Computed values

1. TaNb2V2N5 (R3m): PET-OMAD-S (machine-learned potential) shear modulus (Hill average) 119.3 GPa, Young's modulus (Hill average) 315.8 GPa, elastic constant C11 447.7 GPa, elastic constant C12 172.5 GPa, elastic constant C13 258.0 GPa, elastic constant C33 410.5 GPa
2. AlNi (R-3m): GGA-PBE density of states within about 0.2 eV of the Fermi level 0.392 states/eV per atom, mean Fermi velocity 6.403 10⁵ m/s
3. Se2TaTe2W (P3m1): GGA-PBEsol density of states within about 0.2 eV of the Fermi level 0.504 states/eV per atom
4. HgI2NP (Amm2): rev-vdW-DF2 lattice constant a 4.017 Å, lattice constant c 7.122 Å, density 5.197 g/cm³, mean distance to the nearest neighbour 2.245 Å
5. MgHgTe2 (R3m): GGA-PBEsol lowest optical phonon at the zone centre (negative if imaginary) 25.80 cm⁻¹
6. Sr2ZnWO6 (Fm-3m), at 2 GPa: DFT-LDA electron effective mass 1.58 m_e
7. AgBrClLi (P4/mmm): PBE0@PBE calculated smallest direct gap 5.143 eV
8. gaspéite (CNiO3), biaxially strained by +1% in the (0001) plane, cell otherwise fixed: SevenNet-0 (machine-learned potential) energy relative to the unstrained cell 2.117 meV/atom, mean in-plane stress, positive in tension 3.595 GPa
9. GeSiTaTi (Cm), +5.4% [001]/[010] shear strain: r²SCAN density of states within about 0.2 eV of the Fermi level 0.450 states/eV per atom, mean Fermi velocity 4.668 10⁵ m/s
10. Cu2S3Sc2Se (C2), at 0.5 GPa: GGA-PBEsol electron effective mass 0.93 m_e
11. Al3As2InP2 (Pm), (001) in-plane biaxial strain of +1.6%: PBE+D3(BJ) volume 23.4 Å³/atom
12. CNTaZr (R3m), (0001) in-plane biaxial strain of +4.5%: PET-OMat-S (machine-learned potential) energy relative to the unstrained cell 65.97 meV/atom, mean in-plane stress, positive in tension 19.19 GPa
13. Al2Ni9Pd (P4/mmm), (001) in-plane biaxial strain of -3%: GGA-PBE calculated band gap 0.00 eV
14. quartz (O2Si) (P3221), at 5 GPa: GGA-PBE volume 11.9 Å³/atom [experimental value: O2Si (P3221) at ambient pressure: volume 12.56 Å³/atom (298 K, diffraction)]
15. MoN2Zr (P-3m1), 25% unlike-species pairs, P-3m1 ordering: r²SCAN density of states within about 0.4 eV of the Fermi level 0.393 states/eV per atom, energy relative to the P3m1 order -12.63 meV/atom
16. ordered Hf0.5Zr0.5O2 (Pmmn): DFT-LDA lattice constant a 3.545 Å, lattice constant b 3.545 Å, lattice constant c 10.19 Å, density 8.656 g/cm³, mean distance to the nearest neighbour 2.063 Å
17. W2MoSi6 (C222), +6.75% shear strain between [100] and [001]: revPBE calculated band gap 0.00 eV
18. L10 AuCu (P4/mmm): GGA-PBEsol lowest optical phonon at the zone centre (negative if imaginary) 143.0 cm⁻¹
19. BiNiO6W (C2/m): PBE+U calculated gap between filled and empty bands at the mesh's k-points, which can be wider than the band gap (0 if under 0.1 eV) 0.00 eV
20. TaW7 (P-4m2): EAM (force field) bulk modulus 259 GPa
21. Al3C5Zr3 (P63/mmc), (11-20) in-plane biaxial strain of -3.6%: GGA-PBEsol volume 11.4 Å³/atom
22. Pb4SSeTe2 (Pmm2): GGA-PBE lattice constant a 4.463 Å, lattice constant b 6.382 Å, lattice constant c 8.980 Å, density 7.760 g/cm³, mean distance to the nearest neighbour 3.086 Å
23. N2OSiTi (Cc): SevenNet-0+D3(BJ) (machine-learned potential) (remark: without LO-TO splitting) highest zone-center phonon 914 cm-1
24. LiORbS (P3m1): PBE+D3 calculated band gap 0.71 eV